At the DFT (PBEsol) level, wurtzite HgTe (space group #186) shows a lattice parameter a of 4.603 Å, a cell parameter along the c axis of 7.553 Å, a calculated density of 7.866 g cm⁻³ and a mean distance to the closest neighbouring atom of 2.821 Å. In the lab, HgTe (cubic, F-43m) shows a density of 8120 kg/m³.
According to DFT (PBEsol), Ru2Rh3Co3 (space group #156) (+3% (0001) biaxial strain, out-of-plane dimension fixed) has a density of electronic states g(E) within roughly 0.2 eV on either side of the Fermi level of 1.287 states/eV per atom, a DOS spin polarization near EF of -26.92 %, a highest spin moment of any atom of 1.902 μ_B and a mean in-plane normal stress in the tension-positive convention of 16.48 GPa.
According to DFT (PBEsol), ScAlO3 (space group Cm) (-1.2% uniaxial strain along [001]) has a mh* (harmonic average over directions) of 3.040 mₑ, an E_strained − E_unstrained of 0.781 meV atom⁻¹ and a longitudinal stress in uniaxial tension (+) or compression (−) of -1.685 GPa.
According to DFT (PBEsol), low quartz (SiO2) has a cell volume per atom of 12.8 Å³ per atom. In the lab, it shows a volume of 12.54 Å³/atom (diffraction).
At the DFT (PBEsol) level, Pt2Si (space group #194) (3 GPa) shows a density of electronic states g(E) within roughly 0.2 eV on either side of the Fermi level of 0.414 states/eV per atom.
At the DFT (PBE) level, SnO2 (space group #180) shows a calculated density of 3.583 g cm⁻³, a mean distance to the closest neighbouring atom of 1.951 Å, a lattice parameter a of 6.033 Å, a cell parameter along the c axis of 6.648 Å and a mean distance d_avg of the 4 nearest atoms from the Sn site of 1.951 Å. As measured, SnO2 (rutile, P42/mnm) has a density of 6.85 g/cm³.
At the revPBE level, Li3N (space group #191) (under biaxial strain of -1% in the (0001) plane) shows a theoretical lowest direct bandgap of 1.314 eV.
According to r2SCAN+D3(BJ), Ru3Pd2Ge2Si3 (space group Cmmm) (at 4.5 GPa) has a cell volume per atom of 13.0 Å³ per atom.
At the HSE03 level, a two-dimensional crystal of HfSSe shows an ionization potential of 6.12 eV.
At the DFT (r2SCAN) level, Ag shows a bulk modulus of 105 GPa. In the lab, it shows a bulk modulus of 100 GPa (approximate value).
According to DFT (r2SCAN), SnZrO3 (space group #221) (Pmmm prior to relaxation) has an E_form of -2.52 eV/atom.
At the DFT (PBEsol) level, HfSnS4 (space group #65) shows a cell volume per atom of 22.7 Å³ per atom.
At the DFT (PBEsol) level, ordered LaNi4Al0.5Ga0.5 (space group #187) shows an E_form of -0.42 eV/atom.
According to Stillinger-Weber (force field), ordered ZnS0.75Se0.25 (space group #156) has a cell volume per atom of 20.6 Å³ per atom.
According to SevenNet-l3i5 (machine-learned potential), BN (space group F-43m) has a cell volume per atom of 5.9 Å³ per atom. Measurements on it find a volume of 5.91 Å³/atom (diffraction).
According to DFT (PBE), ordered SnZn0.5Cd1.5S0.5Se2.5 (space group #156) has an E_form of -0.48 eV/atom.
At the DFT (PBEsol) level, Fe2Mn (space group I4/mmm) (-4.5% uniaxial strain along [110]) (remark: doubtful) shows a lattice parameter a of 2.409 Å, a cell parameter along the c axis of 10.76 Å, a calculated density of 8.882 g cm⁻³, a mean distance to the closest neighbouring atom of 2.403 Å, a minimum distance from Fe to its nearest neighbors of 2.403 Å and a d_max from Fe to its first coordination shell of 2.571 Å.
At the DFT (PBE) level, Nb2O5 (space group Pmm2) (+1.5% biaxial strain in the (001) plane) shows a d_max from O to its first coordination shell of 2.116 Å and a strain perpendicular to the (001) plane of -0.993 %.
At the TPSS level, antifluorite Mg2Sn (space group #225) shows a lowest optical phonon frequency at Γ (imaginary shown as negative) of 187.4 cm⁻¹.
According to hybrid DFT (HSE06), SrMnF4 (space group I4/mcm) has a net spin moment of 0.83 μ_B/atom.
According to DFT (r2SCAN), SbFeO3 (space group #160) (ε_[0001] = +0.75%, uniaxial) has a cell volume per atom of 13.1 Å³ per atom.
According to SevenNet-0 (machine-learned potential), InI (space group Cmcm) (at 6 GPa) has a cell volume per atom of 30.5 Å³ per atom. Measurements on InI (Cmcm) at ambient pressure find a volume of 37.35 Å³/atom (diffraction).
At the DFT (PBEsol) level, Pb3SnRu2O9 (space group #123) shows a density of electronic states g(E) within roughly 0.4 eV on either side of the Fermi level of 0.370 states/eV per atom, a DOS spin polarization near EF of -17.31 % and a highest spin moment of any atom of 0.960 μ_B.
At the CHGNet 0.3.0 (machine-learned potential) level, ordered Ge0.5Si0.5 (space group #225) shows a cell volume per atom of 17.5 Å³ per atom.